ScVSi2 (Pmn21), +2% biaxial strain in the (001) plane, other dimensions held | DFT (PBE) | average distance from each atom to its closest neighbor 2.518 Å | d$_{min}$(Si–first shell) 2.430 Å | longest Si bond length in the first coordination shell 3.027 Å
NaLaTi$_{2}$O$_{6}$ (No. 225), at p = 3 GPa | revTPSS | calculated minimum direct band gap 1.927 eV
CuAl (No. 166) | revPBE | average volume per atom 14.0 A^3/atom; vs measured: CuAl (C2/m): volume = 14.03 Å³/atom (diffraction)
InCu3O2 (Pmma) | SevenNet-0 (machine-learned potential) | ΔH$_{f}$ -0.52 eV/atom
Ag3In (Cm) | DFT (PBEsol) | average volume per atom 18.1 A^3/atom; vs measured: Ag3In (Pm-3m): volume = 17.79 Å³/atom (diffraction)
cubic PbHfO3 (Pm-3m) | TPSS | VRH shear modulus G 91.64 GPa | E$_{Hill}$ 234.1 GPa | elastic constant C$_{11}$ 347.8 GPa | elastic constant C$_{12}$ 88.83 GPa | elastic constant C$_{44}$ 72.50 GPa
AuAg$_{12}$In$_{3}$ (No. 47) | PET-OMAD-S (machine-learned potential) | VRH shear modulus G 29.11 GPa | E$_{Hill}$ 79.84 GPa | ν$_{H}$ 0.371 | longitudinal wave speed c$_{L}$ in a polycrystal 3.607 km s⁻¹ | transverse elastic wave velocity in the polycrystal 1.633 km s⁻¹ | Debye temperature Θ$_{D}$ from the average sound velocity 211.3 K
Ge$_{3}$Si$_{3}$N$_{8}$ (No. 6), under biaxial strain of +2% in the (100) plane | DFT (PBE) (remark: doubtful) | energy difference ΔE with respect to the unstrained lattice 9.680 meV/atom
Cu$_{6}$SeTe$_{5}$ (No. 8) | DFT (PBEsol) | theoretical density 6.642 g/cm3 | average distance from each atom to its closest neighbor 2.494 Å | cell length a 7.449 Å | b 4.078 Å | c 18.08 Å | angle between the a and c axes of the conventional cell 91.14 °
Ge2As2O5 (P-3m1), on the lattice of Ge2V2O5 | rev-vdW-DF2 | near-Fermi-level density of states (DOS, window half-width ≈ 0.2 eV) 0.752 states/eV per atom
Ti$_{4}$CN$_{3}$ (No. 65), +1% biaxial (100) strain at constant perpendicular cell length | DFT (PBE) | average distance from each atom to its closest neighbor 2.138 Å | d$_{min}$(C–first shell) 2.130 Å | longest C bond length in the first coordination shell 2.136 Å
CdSiP$_{2}$ (No. 160) | DFT (PBEsol) | average volume per atom 21.5 A^3/atom